Computed values

ZrTa3C4 [Cmmm]
functional: r2SCAN
volume: 11.5 Å³ per atom

BaZnO2 [P3121]
functional: evGW0 from r2SCAN
least direct gap by evGW0: 4.73 eV

Ni$_{4}$LaGe [Cmmm, #65]
functional: r2SCAN
net moment: 0.00 μB per atom

CdCa$_{2}$P$_{2}$ [Cmc2$_{1}$, #36], (001)-oriented surface
functional: r2SCAN+rVV10
remark: may be polar
surface energy: 0.97 J/m²

Bi$_{3}$Sr$_{7}$O$_{2}$ [I4/mmm, #139], (101)-oriented surface
functional: r2SCAN
surface energy: 0.47 J/m²

Al$_{5}$Ag$_{2}$Sr [Immm, #71]
functional: r2SCAN
density: 4.59 g/cm³
energy above competing phases: 15 meV/atom
states at Fermi level: 0.25 per eV per atom

InCd$_{2}$AgS$_{4}$ [Pmn2$_{1}$, #31]
functional: r2SCAN
density: 4.78 g/cm³
energy above competing phases: 1 meV/atom
cohesive energy: 3.09 eV/atom

BiGeTe$_{3}$ [P-31m, #162]
functional: HSE06
theoretical band gap: 0.77 eV

YSb3Te6 [R-3m]
functional: r2SCAN+rVV10
shear modulus: 18 GPa
Young's modulus: 44 GPa

Fe3Ir4 [I4/mmm], (107) surface
functional: r2SCAN
adsorption energy of O by r2SCAN: -0.968 eV

Ga3O3N [R-3m], (11-20) surface
functional: r2SCAN
surface energy: 1.77 J/m²

Cu$_{2}$LaSi$_{2}$ [I4/mmm, #139]
functional: r2SCAN
shear modulus: 73 GPa
Young's modulus: 180 GPa

B2 RhMg
functional: r2SCAN+rVV10
volume: 14.6 Å³ per atom
experiment: volume 14.88 Å³/atom (diffraction)

Sc$_{2}$SrBa$_{2}$O$_{6}$ [I4/mmm, #139], neutral O vacancy, oxygen-rich environment
functional: r2SCAN
defect formation energy: 6.54 eV

zircon-type ZrSiO$_{4}$, neutral O vacancy
functional: r2SCAN
change of the net moment by a vacancy: 0.00 μB

Al$_{2}$CaSe$_{4}$ [Fddd, #70]
functional: HSE06
theoretical band gap: 3.84 eV

MoIn$_{2}$O$_{6}$ [P4$_{2}$/mnm, #136]
functional: r2SCAN
net moment: 0.00 μB per atom

pyrochlore yttrium dititanate [Fd-3m, #227], (111)-oriented surface
functional: r2SCAN+U
surface energy: 1.28 J/m²

NbNiOs [Amm2]
functional: r2SCAN
theoretical band gap: 0.00 eV

La4H [P-43m], no spin
functional: r2SCAN
volume: 32.3 Å³ per atom

Mg2ZnS3 [Cmc21]
functional: r2SCAN+rVV10
shear modulus: 24 GPa
Young's modulus: 63 GPa

ScCaSb [P4/nmm, #129], (001)-oriented surface, slab: large
functional: BEEF-vdW, on RPBE's structures
adsorption energy of O by BEEF-vdW: -0.84 eV

Mo$_{2}$Nb$_{2}$Ta [Cmcm, #63], (010)-oriented surface
functional: r2SCAN
remark: on the Nb side of (010), with the saddle 0.43 eV below the gas
barrier to splitting gaseous H2O in r2SCAN: 0.00 eV

Co$_{2}$Sc$_{3}$Ge$_{3}$ [Cmcm, #63], neutral Sc vacancy, scandium-rich environment
functional: r2SCAN
defect formation energy: 3.17 eV